Simulation summary

aluminum by DFT (PBE) -> intraband plasma frequency ωp (isotropic average) 12.41 eV, mean ρ0 × λ over crystal directions 5.056 10⁻¹⁶ Ω m² [expt.: plasma energy 14.8 eV, product of resistivity and mean free path 7.6 10⁻¹⁶ Ω m² (single crystal, by Fuchs' model, residual resistivity against thickness)]